First-principles data

Y2Pd5Zn5 [Pmmm]
functional: r²SCAN
E_form: -0.69 eV per atom

KSnBr₂F [P2₁/m]
functional: G0W0@r2SCAN (with r2SCAN's spin-orbit coupling added)
computed lowest direct energy gap at the G0W0 level including spin–orbit interaction: 4.69 eV
computed E_g,dir − E_g (G0W0+SOC): 0.00 eV

Li3Pd3Be2 [P4mm]
functional: r²SCAN
E_form: -0.38 eV per atom

Cs2PbBi2 [C2/m]
functional: r2SCAN+rVV10
total magnetic moment per atom: 0.00 μ_B/atom

double perovskite strontium magnesium tungstate [I4/m]
functional: HSE
computed smallest direct gap: 4.58 eV
computed E_g (with SOC): 4.54 eV
density: 6.45 g/cc
decomposition energy ΔE_d (compound minus competing phases): -46 meV/atom
experiment: optical gap = 3.6 eV (at room temperature, from the onset of optical absorption), band gap = 3.6 eV (powder, diffuse reflectance)

Mo₁₆Ni₃₁Sn [Fmm2]
functional: r²SCAN
E_form: -0.01 eV per atom

BiAl₂S₄ [P4/nnc]
functional: r²SCAN
shear modulus of elasticity: 21 GPa
Young's modulus of elasticity: 50 GPa

BaSeF [Cmce]
functional: r²SCAN
volume: 25.6 Å^3/atom

HfCrSi [Pnma]
functional: r²SCAN
maximum on-site magnetic moment: 2.52 μ_B
μ_0M_s: 0.00 T
unsigned degree of spin polarisation at E_F: 0.00 %
magnetic energy difference ΔE = E_other − E_FM (lowest-energy other order): -220 meV per magnetic atom

V20BeSi4C7 [Cmm2], (111) surface
functional: r²SCAN
surface formation energy: 3.26 J/m2

Sr₄RuO₆ [R3̄c]
functional: r²SCAN
volume: 14.8 Å^3/atom

Cs₃Ca₂Cl₇ [I4/mmm]
functional: DD-r2SCANH with spin-orbit coupling
smallest vertical gap relative to the band gap E_g, both from DD-r2SCANH: 0.10 eV

beta-stannous pyrophosphate
functional: r²SCAN
volume: 15.7 Å^3/atom
experiment: volume = 15.01 Å³/atom (93 K, diffraction)

Cu3Au-type ScPt₃
functional: GGA-PBEsol
mean energy for a set of vacant lattice sites: 2.06 eV

LuAg8Zn16Ga7S32 [I-42m]
functional: r2SCANh
volume: 20.8 Å^3/atom

LaCu₄Al₆ [P6̄m2], pair: Al Cu
functional: PET-MAD, in a cluster expansion on structures that the potential relaxed and DFT didn't
order–disorder T_c (MLIP cluster expansion): 2050 K
fraction of antisite defects at 1000 K (ML potential cluster expansion): 2.9 %
E_ord (MLIP-CE): 107 meV/atom

KRu₂P₂ [I4/mmm]
functional: r²SCAN
B_0: 55 GPa

rock-salt magnesium selenide
functional: G0W0 with the Wannier-Mott model (from r2SCAN)
remark: with the binding by the Wannier-Mott model
lowest G₀W₀-BSE excitation energy at Q = 0: 4.25 eV

rock-salt calcium oxide
functional: r2SCAN, without spin-orbit coupling, over all directions
CBM effective mass: 0.57 mₑ
experiment: CaO (phase not stated): electron mass = 0.5 m_e (700 K, Hall mobility)

LN-type zinc metastannate
functional: py-sc-fermi, on r2SCAN's energies with HSE06's band edges
log₁₀ of the 300 K free-electron density in electrons per cubic centimeter: 19.6
log10 of the dissolved donor concentration in cm⁻³: 20.3

Ti4InN2 [Cmcm]
functional: HSE
computed band gap: 0.00 eV

Ba₃Mo₂O₉ [R3̄c]
functional: HSE
computed smallest direct gap: 4.40 eV
computed E_g (with SOC): 4.35 eV
density: 5.98 g/cc
decomposition energy ΔE_d (compound minus competing phases): 23 meV/atom

Sr2Ir3O8 [C2/m]
functional: r²SCAN
volume: 14.0 Å^3/atom

Ag2InBS4 [I-4]
functional: the study of doping limits (r2SCAN, against HSE06's band edges)
n-type doping limit below the conduction band minimum: 0.84 eV
p-type doping limit above the VBM: 0.07 eV